First-principles data

| crystal | space group | case | theory | remark | result | experiment |
|---|---|---|---|---|---|---|
| hafnium silicate | R3̄m, #166 | biaxially strained by +1.5% in the (0001) plane, cell otherwise fixed | PBE | - | computed bandgap 4.69 eV | unstrained HfSiO4 (amorphous): band gap = 6.0 eV |
| YAlN₂ | I4₁/amd, #141 | - | PET-OMat-S (machine-learned potential) | without LO-TO splitting | highest optical phonon frequency at Γ 630 1/cm | - |
| AuPd9In2 | Cmmm | at 6 GPa | r2SCAN | - | a-axis lattice constant 5.583 Å; cell length b 16.73 Å; lattice parameter c 3.950 Å; ρ 12.46 g/cm³; average distance from each atom to its closest neighbor 2.784 Å; mean bond length between the Pd site and its 12 nearest neighbours 2.791 Å | - |
| Ni | Im-3m | - | PBE | - | cell volume per atom 10.9 Å³/atom | Ni (Fm-3m): volume = 10.94 Å³/atom (diffraction) |
| CuZr | Cm, #8 | (100)-plane biaxial strain: +1.2% | MACE-MPA-0 (machine-learned potential) | - | cell volume per atom 17.9 Å³/atom | - |
| WVSn₂S₈ | C2/m, #12 | +1.5% uniaxial deformation along [010] | r2SCAN | - | cell volume per atom 22.4 Å³/atom | - |
| PtCu₅ | Cmmm, #65 | -2% uniaxial deformation along [001] | MEAM (force field) | - | E(ε) − E(0) 1.089 meV atom⁻¹; stress along the uniaxial loading direction (positive for tension) -1.358 GPa | - |
| Cu₂CdSn | P6̄m2, #187 | (112̄0)-plane biaxial strain: +1.2% | PW91 | - | density of states within about 0.2 eV of the Fermi energy 0.463 states/eV per atom; mean magnitude of the group velocity on the Fermi surface 9.550 10⁵ m/s | - |
| In₅GaN₆ | R3, #146 | - | SevenNet-l3i5 (machine-learned potential) | - | formation energy per atom -0.03 eV per atom | - |
| Ga₂AlSb₃ | P3m1, #156 | - | PET-OMAD-S+D3(BJ) (machine-learned potential) | - | cell volume per atom 27.7 Å³/atom | - |
| MnP-type PdGe | Pnma | +0.5% uniaxial strain along [100] | PBE | - | a-axis lattice constant 5.863 Å; cell length b 3.567 Å; lattice parameter c 6.333 Å; ρ 8.978 g/cm³; average distance from each atom to its closest neighbor 2.520 Å; min. Ge–1NN distance 2.520 Å | PdGe (Pnma): a = 5.8, b = 3.5 Å (powder, X-ray diffraction, on the paper's own axes) |
| half-Heusler TaFeSb | F4̄3m, #216 | - | PBE | - | hole effective mass m_h* harmonically averaged over directions 0.957 m0; VRH shear modulus G 90.07 GPa; Hill Young's modulus E_H 230.8 GPa; elastic tensor component C11 326.0 GPa; elastic tensor component C12 100.6 GPa | - |
| Sr₂CaF₆ | Immm, #71 | - | HSE06 | - | computed E_g^dir 9.251 eV | - |
| InGa₃N₄ | P4̄m2, #115 | biaxially strained by +2.4% in the (001) plane, cell otherwise fixed | GFN1-xTB (tight binding) | without LO-TO splitting | highest optical phonon frequency at Γ 461 1/cm | - |
| Sn₆C₅ | C2/m, #12 | - | PET-OMat-S (machine-learned potential) | - | formation energy per atom 1.17 eV per atom | - |
| Sc₃AlO₆ | R3, #146 | - | RPBE | - | K_0 169 GPa | - |